Calculated properties

Experimentally, ZnLaSbO (P4/nmm) has a = 4.227, c = 9.538 Å (ZrCuSiAs type, tetragonal, 300 K, X-ray diffraction). r²SCAN gives ZnLaSbO (P4/nmm, #129) an a of 4.227 Å, a c-axis length of 9.600 Å, a calculated density of 6.624 g/cc, an average nearest-neighbor distance of 2.563 Å and a minimum atomic pair distance r_min of 2.408 Å.